We ran r2SCAN on ZnSc3N2 (P63/mmc) and found that its magnetization M is 0.0 μB per atom.
We ran diffusion Monte Carlo on cohesion (with LDA's fixed nodes, against r2SCAN) on LiBaSb (P63/mmc) and found that its DMC correction to the cohesive energy is 0.00 eV atom⁻¹.
We ran r2SCAN on Na2Sr(SO4)2 (R-3m) and found that its shear modulus G is 16 GPa and its Young modulus is 44 GPa.
We ran r2SCAN on Fe2Be (I4/mcm) and found that its magnetization M is 1.6 μB per atom.
When Ruddlesden-Popper Ba2SnO4 (I4/mmm) is calculated with a fit to the RPA's screening (on r2SCAN's bands), the reciprocal screening length is 1.39 Å⁻¹.
We ran r2SCAN on Pt4Si(010) (Pbcm) and found that its work function is 5.3 eV.
We ran r2SCAN on Mn2ZnN(150) (Cmcm) and found that its surface energy is 1.0 J m⁻².
We ran r2SCAN on Sc3OsCu2(0001) (P-3m1) and found that its work function is 3.2 eV.
We ran r2SCAN+rVV10 on InPO4·H2O (P-1) and found that its compression modulus is 63 GPa.
When Ca4Ni2RhC5 (C2/m) is calculated with PBEsol+DMFT at 600 K with a fixed double counting, paramagnetic, the Eg (DMFT, paramagnetic) is 0.0 eV, the effective mass enhancement from dynamical mean-field theory is 1.10, the γ_DMFT per f.u. is 8.2 mJ/(mol K²), the highest DMFT-calculated instantaneous local moment along the quantization axis is 1.16 Bohr magnetons and the DMFT long-time local moment along one axis in the paramagnetic state, maximum over sites is 0.00 Bohr magnetons.
We ran G0W0@HSE06 on CuSiO3 (Pmma) and found that its smallest direct QP gap between same-spin bands from one-shot GW on HSE06 is 6.67 eV, its spin splitting of the conduction band edge (HSE06+G0W0) is 0.00 eV, its G0W0 quasiparticle band gap with an HSE06 starting point is 6.28 eV and its exchange splitting of the valence band maximum from G0W0 on top of HSE06 is 0.00 eV. In the lab, CuSiO3 (dehydrated dioptase, R-3) shows a band gap of 3.52 eV (powder, 300 K, UV-VIS reflectance).
When AlSiSe (R-3m) is calculated with HSE06, the calculated direct band gap is 2.41 eV.
When Na3PdIn3O8(001) (C2/m) is calculated with r2SCAN, the surface energy is 0.7 J m⁻².
When Gd2HgO4 (C2/m) is calculated with HSE06, the volume per atom is 16 Å3/atom.
When Y3Os (Pnma) is calculated with r2SCAN, the magnetization M is 0.0 μB per atom.
We ran r2SCAN on ZrMnSi (Pnma) and found that its highest magnetic moment on any atom is 3.23 Bohr magnetons, its saturation magnetization is 0.00 T, its magnitude of the spin polarisation P at the Fermi energy is 0.00 % and its energy of the lowest non-ferromagnetic order relative to the ferromagnetic state is -71 meV per magnetic atom.